First-principles data

## RhSb2 (space group P21/c), (11-1) surface
r²SCAN+rVV10 results
γ_surf: 1.4 J/m^2

## monoclinic AsPS₃ (space group No. 14)
r²SCAN+rVV10 results
sliding barrier ΔE_slide: 4.53 meV/Å^2
interlayer sliding barrier (at the harder gap if there are two): 4.53 meV/Å^2

## tetragonal Cu₂O₂Sr (space group No. 141), compare: mixture
RPBE against the same mixture relaxed again results
RPBE energy relative to the mixture of competing phases: -12 meV per atom

## trigonal As₇Ga₅O₂₅ (space group No. 143)
HSE06 hybrid DFT results
computed E_g^dir: 4.52 eV
computed band-gap energy (incl. SOC): 4.47 eV

## tetragonal AlLiMg₂Te₄ (space group No. 121)
r²SCAN+rVV10 results
compression modulus: 35 GPa

## cubic Al₂RuZn (space group No. 225)
r2SCAN meta-GGA results
computed energy band gap: 0.0 eV

## Ni6PtGa (space group Fm-3m)
r2SCAN meta-GGA results
magnetic moment per atom: 0.4 μ_B/atom

## rhombohedral As₂Mg₂SeSr₂ (space group No. 166), neutral Se-site vacancy (V_Se)
r2SCAN meta-GGA results
total magnetic moment change ΔM upon vacancy formation: 0.00 μ_B

## CaHgMo2O8 (space group P21/c)
r²SCAN+rVV10 results
atomic volume: 13 Å³ per atom

## Cu2GaAlTe4 (space group I-4)
DD-RSH-CAM with spin-orbit coupling results
computed energy band gap: 1.7 eV
measured: Cu2GaAlTe4 (alloy, I-42d): band gap 1.45 eV (nanostructure)

## NaLiCd2Al2F12 (space group I41/acd)
r²SCAN+rVV10 results
shear modulus: 30 GPa
Young's modulus of elasticity: 79 GPa

## Sc3NiSi3 (space group C2/m)
r2SCAN meta-GGA results
mean formation energy of a set of vacancies: 2.01 eV

## Pt3Hg2Bi2 (space group Cmcm)
r2SCAN meta-GGA results
atomic volume: 24 Å³ per atom

## (101̄0) trigonal As₇Rh₁₂Th₂ surface (space group No. 147)
r2SCAN meta-GGA results
vacuum work function: 4.7 eV

## (112̄0) rhombohedral Br₁₂NaSc₆Si surface (space group No. 148)
r2SCAN meta-GGA results
E_ads of CO (this calculation's functional): -0.70 eV
bond length of adsorbed CO: 1.129 angstrom

## BiW2S4Cl3 (space group P312), (2-1-12) surface
r2SCAN meta-GGA results
γ_surf: 0.8 J/m^2

## MnFe4PSe4 (space group P2/c)
r2SCAN meta-GGA results
magnetic moment per atom: 0.0 μ_B/atom

## TiO2 (space group Fd-3m)
HSE06 hybrid DFT results
computed E_g^dir: 5.00 eV
density: 1.85 g cm⁻³
decomposition energy (negative if stable): 62 meV per atom
measured: TiO2 (anatase, I41/amd): smallest direct gap 3.98 eV (experiment quoted from earlier work); TiO2 (rutile, P42/mnm): density 4.25 g/cm³

## (011̄2) rhombohedral CoTc₃ surface (space group No. 166)
r2SCAN meta-GGA results
γ_surf: 2.9 J/m^2

## TlInCl2 (space group P213)
r²SCAN+rVV10 results
shear modulus: 8 GPa
Young's modulus of elasticity: 20 GPa

## cubic CoGa₂Ru (space group No. 225)
r2SCAN meta-GGA results
largest local moment: 0.88 μ_B
saturation magnetization: 0.00 T
absolute spin polarisation at the Fermi level: 0.00 %
min(E_non-FM) − E_FM: -29 meV per magnetic atom

## monoclinic AuClO₁₂Ti₆ (space group No. 15)
HSE06 hybrid DFT results
computed band-gap energy (incl. SOC): 3.04 eV
density: 3.11 g cm⁻³
decomposition energy (negative if stable): 57 meV per atom

## monoclinic Co₇Si₄Ti₄ (space group No. 15)
r2SCAN meta-GGA results
formation energy: -0.7 eV atom⁻¹

## monoclinic Ge₂Pa₃Si₁₁ThY₃ (space group No. 6)
r2SCAN meta-GGA results
computed energy band gap: 0.0 eV